Computed values

| crystal | space group | experiment | functional | remark | result |
|---|---|---|---|---|---|
| monoclinic Mn₂Fe₃ | C2/m | - | MACE-MPA-0 (machine-learned potential) | - | shear modulus (Hill average) 78.31 GPa; Young's modulus (Hill average) 187.3 GPa; Poisson's ratio (Hill average) 0.196; longitudinal speed of sound in a polycrystal 4.981 km/s; transverse speed of sound in a polycrystal 3.062 km/s; elastic Debye temperature 451.9 K |
| monoclinic YTl₂BiSe₃S | Pm | - | SevenNet-0 (machine-learned potential) | - | shear modulus (Hill average) 14.51 GPa; Young's modulus (Hill average) 38.18 GPa; highest zone-centre vibration of the computed cell 201.9 cm⁻¹; energy of mixing from YTl2BiS4 and YTl2BiSe4 in the P2/m structure -3.345 meV/atom; Poisson's ratio (Hill average) 0.316; longitudinal speed of sound in a polycrystal 2.803 km/s |
| ReAlPb | I4mm | - | GGA-PBEsol | - | shear modulus (Hill average) 95.42 GPa; Young's modulus (Hill average) 233.1 GPa; elastic constant C11 272.2 GPa; elastic constant C12 107.7 GPa; elastic constant C13 86.21 GPa; elastic constant C33 182.2 GPa |
| rhombohedral Mg₂AsH | R3̄m | - | PET-MAD-S 1.6+D3(BJ) (machine-learned potential) | - | shear modulus (Hill average) 22.08 GPa; Young's modulus (Hill average) 56.94 GPa; elastic constant C11 86.73 GPa; elastic constant C12 20.04 GPa; elastic constant C13 23.65 GPa; elastic constant C33 99.15 GPa |
| tetragonal InGa₃Sb₄ | I4̄2m | - | LDA | - | shear modulus (Hill average) 29.79 GPa; Young's modulus (Hill average) 75.34 GPa; elastic constant C11 81.44 GPa; elastic constant C12 39.43 GPa; elastic constant C13 39.29 GPa; elastic constant C33 80.69 GPa |
| monoclinic CdCN₂ (cadmium cyanamide) | C2/m | - | GGA-PBEsol | - | shear modulus (Hill average) 24.26 GPa; Young's modulus (Hill average) 67.24 GPa; Poisson's ratio (Hill average) 0.386; longitudinal speed of sound in a polycrystal 5.202 km/s; transverse speed of sound in a polycrystal 2.241 km/s; elastic Debye temperature 319.8 K |
| Nb3Ir | Pm-3n | - | PET-OMAD-S (machine-learned potential) | - | shear modulus (Hill average) 85.27 GPa; Young's modulus (Hill average) 224.8 GPa; elastic constant C11 358.0 GPa; elastic constant C12 129.7 GPa; elastic constant C44 70.05 GPa; Poisson's ratio (Hill average) 0.318 |
| trigonal InAlBP₃ | P3m1 | - | LDA | - | shear modulus (Hill average) 46.18 GPa; Young's modulus (Hill average) 118.3 GPa; elastic constant C11 137.6 GPa; elastic constant C12 53.50 GPa; elastic constant C13 54.03 GPa |
| MoNi2 | P6/mmm | - | EAM (force field) | - | shear modulus (Hill average) 48.42 GPa; Young's modulus (Hill average) 129.2 GPa; elastic constant C11 222.5 GPa; elastic constant C12 102.7 GPa; elastic constant C13 65.64 GPa; elastic constant C33 255.9 GPa |
| zinc-blende gallium nitride | F4̄3m | C11 285 GPa (4.7 K, picosecond acoustics); GaN (F-43m): Young's modulus 293 GPa (film, Berkovich nanoindentation), C12 149 GPa (film, 515 nm, 295 K, surface Brillouin scattering), C44 157.7 GPa (film, 515 nm, 295 K, surface Brillouin scattering); GaN (wurtzite, P63mc): shear modulus 121 GPa (single crystal, indentation) | PET-OMAD-S (machine-learned potential) | - | shear modulus (Hill average) 99.98 GPa; Young's modulus (Hill average) 252.9 GPa; elastic constant C11 260.4 GPa; elastic constant C12 138.8 GPa; elastic constant C44 139.5 GPa; highest zone-centre vibration of the computed cell 656.2 cm⁻¹ |
| rhombohedral ZnIn₄P₄Se | R3m | - | MACE-MPA-0 (machine-learned potential) | - | shear modulus (Hill average) 26.41 GPa; Young's modulus (Hill average) 69.64 GPa; elastic constant C11 106.2 GPa; elastic constant C12 46.06 GPa; elastic constant C13 38.12 GPa; elastic constant C33 117.7 GPa |
| tetragonal CaMgLi | I4mm | - | PET-OMat-S (machine-learned potential) | - | shear modulus (Hill average) 10.34 GPa; Young's modulus (Hill average) 26.46 GPa; elastic constant C11 29.35 GPa; elastic constant C12 16.25 GPa; elastic constant C13 15.71 GPa; elastic constant C33 26.11 GPa |
| cubic PtAlSn | F4̄3m | - | PET-OMAD-S (machine-learned potential) | - | shear modulus (Hill average) 29.79 GPa; Young's modulus (Hill average) 82.44 GPa; highest zone-centre vibration of the computed cell 264.1 cm⁻¹; energy of mixing from PtSn2 and PtAl2 in the Fm-3m structure -1.236 meV/atom; Poisson's ratio (Hill average) 0.384; longitudinal speed of sound in a polycrystal 4.032 km/s |
| monoclinic SrCa₃O₈ | P2 | - | SevenNet-0 (machine-learned potential) | - | shear modulus (Hill average) 36.09 GPa; Young's modulus (Hill average) 94.92 GPa; highest zone-centre vibration of the computed cell 855.5 cm⁻¹; energy of mixing from SrO2 and CaO2 in the C2/c structure 8.545 meV/atom; Poisson's ratio (Hill average) 0.315; longitudinal speed of sound in a polycrystal 6.255 km/s |
| trigonal BaTiAs₂O₈ | P3̄ | - | GGA-PBEsol | - | shear modulus (Hill average) 30.16 GPa; Young's modulus (Hill average) 72.92 GPa; elastic constant C11 84.66 GPa; elastic constant C12 8.25 GPa; elastic constant C13 30.91 GPa |
| orthorhombic Cu₂CdVS₂Se₂ | Fmm2 | - | SevenNet-0 (machine-learned potential) | - | shear modulus (Hill average) 16.42 GPa; Young's modulus (Hill average) 45.05 GPa; Poisson's ratio (Hill average) 0.372; longitudinal speed of sound in a polycrystal 4.046 km/s; transverse speed of sound in a polycrystal 1.826 km/s; elastic Debye temperature 220.1 K |
| monoclinic P₈Se₃S | Cm | - | PET-MAD-S 1.6+D3(BJ) (machine-learned potential) | - | shear modulus (Hill average) 26.68 GPa; Young's modulus (Hill average) 60.98 GPa; highest zone-centre vibration of the computed cell 434.8 cm⁻¹; energy of mixing from P2Se and P2S in the P21/m structure 0.387 meV/atom; Poisson's ratio (Hill average) 0.143 |
| orthorhombic RbNa₂P | Pmmn | - | GGA-PBEsol | - | shear modulus (Hill average) 9.55 GPa; Young's modulus (Hill average) 24.07 GPa; Poisson's ratio (Hill average) 0.260; longitudinal speed of sound in a polycrystal 3.581 km/s; transverse speed of sound in a polycrystal 2.039 km/s |
| monoclinic Sr₂La₂O₂Te₃ | C2/m | - | SevenNet-l3i5 (machine-learned potential) | - | shear modulus (Hill average) 14.49 GPa; Young's modulus (Hill average) 38.48 GPa; Poisson's ratio (Hill average) 0.328; longitudinal speed of sound in a polycrystal 3.256 km/s; transverse speed of sound in a polycrystal 1.649 km/s; elastic Debye temperature 177.0 K |
| tetragonal MgFeO₂ | I4₁/amd | - | MACE-MPA-0 (machine-learned potential) | doubtful: it relaxed to a cell whose proportions differ from the given one's by over 8% | shear modulus (Hill average) 47.62 GPa; Young's modulus (Hill average) 128.1 GPa; elastic constant C11 159.5 GPa; elastic constant C12 107.0 GPa; elastic constant C13 132.3 GPa; elastic constant C33 215.0 GPa |
| rhombohedral Ca₂AuO₂Br | R3̄m | - | GGA-PBEsol | - | shear modulus (Hill average) 22.65 GPa; Young's modulus (Hill average) 60.63 GPa; elastic constant C11 99.02 GPa; elastic constant C12 51.04 GPa; elastic constant C13 37.64 GPa |
| orthorhombic NbGe₂ (niobium digermanide) | Fddd | - | PET-OMAD-S (machine-learned potential) | - | shear modulus (Hill average) 101.2 GPa; Young's modulus (Hill average) 246.1 GPa; Poisson's ratio (Hill average) 0.215; longitudinal speed of sound in a polycrystal 5.800 km/s; transverse speed of sound in a polycrystal 3.493 km/s; elastic Debye temperature 457.4 K |
| triclinic MgCu₄Te₂Se₃ | P1 | - | PET-OMat-S (machine-learned potential) | - | shear modulus (Hill average) 6.03 GPa; Young's modulus (Hill average) 17.45 GPa; Poisson's ratio (Hill average) 0.448; longitudinal speed of sound in a polycrystal 3.454 km/s; transverse speed of sound in a polycrystal 1.059 km/s; elastic Debye temperature 124.8 K |
| tetragonal Zr₂Sn | I4/mmm | - | MACE-MPA-0 (machine-learned potential) | - | shear modulus (Hill average) 37.97 GPa; Young's modulus (Hill average) 102.5 GPa; elastic constant C11 131.8 GPa; elastic constant C12 122.6 GPa; elastic constant C13 82.22 GPa; elastic constant C33 187.7 GPa |
| RbKTl2Br3Cl | Pm | - | GGA-PBEsol | - | shear modulus (Hill average) 7.50 GPa; Young's modulus (Hill average) 19.76 GPa; highest zone-centre vibration of the computed cell 121.3 cm⁻¹; energy of mixing from RbKTl2Cl4 and RbKTl2Br4 in the P2/m structure 3.588 meV/atom; Poisson's ratio (Hill average) 0.317; longitudinal speed of sound in a polycrystal 2.434 km/s |
| rhombohedral ZnSnO₃ (zinc metastannate) | R32 | - | PET-OMAD-S (machine-learned potential) | - | shear modulus (Hill average) 54.57 GPa; Young's modulus (Hill average) 147.5 GPa; elastic constant C11 267.4 GPa; elastic constant C12 146.2 GPa; elastic constant C13 109.0 GPa; elastic constant C33 236.2 GPa |
| orthorhombic TaNbSiGe | Pmm2 | - | PET-MAD-S 1.6 (machine-learned potential) | - | shear modulus (Hill average) 60.33 GPa; Young's modulus (Hill average) 161.6 GPa; Poisson's ratio (Hill average) 0.339; longitudinal speed of sound in a polycrystal 5.100 km/s; transverse speed of sound in a polycrystal 2.518 km/s; elastic Debye temperature 331.6 K |
| PbSi5C6 | P-4m2 | - | GFN1-xTB (tight binding) | - | shear modulus (Hill average) 119.2 GPa; Young's modulus (Hill average) 294.6 GPa; elastic constant C11 382.6 GPa; elastic constant C12 53.18 GPa; elastic constant C13 127.8 GPa |
| cubic GeSi₇C₈ | F4̄3m | - | vdW-DF2 | - | shear modulus (Hill average) 180.5 GPa; Young's modulus (Hill average) 407.9 GPa; elastic constant C11 360.1 GPa; elastic constant C12 95.77 GPa; elastic constant C44 222.4 GPa |
| rhombohedral NaScS₂ | R3m | - | PET-OMat-S (machine-learned potential) | - | shear modulus (Hill average) 25.13 GPa; Young's modulus (Hill average) 64.81 GPa; elastic constant C11 107.4 GPa; elastic constant C12 32.83 GPa; elastic constant C13 22.83 GPa; elastic constant C33 92.94 GPa |
| rhombohedral B₅P₃AsSb | R3m | - | MACE-MPA-0 (machine-learned potential) | - | shear modulus (Hill average) 73.59 GPa; Young's modulus (Hill average) 189.8 GPa; elastic constant C11 251.2 GPa; elastic constant C12 92.82 GPa; elastic constant C13 90.84 GPa; elastic constant C33 305.1 GPa |
| monoclinic Mg₂CdHgZnS₅ | Cm | - | HSE | - | shear modulus (Hill average) 21.74 GPa; Young's modulus (Hill average) 58.35 GPa; highest zone-centre vibration of the computed cell 355.9 cm⁻¹; energy of mixing from Mg2Hg2ZnS5 and Mg2Cd2ZnS5 in the Cm structure 0.190 meV/atom; Poisson's ratio (Hill average) 0.342; longitudinal speed of sound in a polycrystal 4.648 km/s |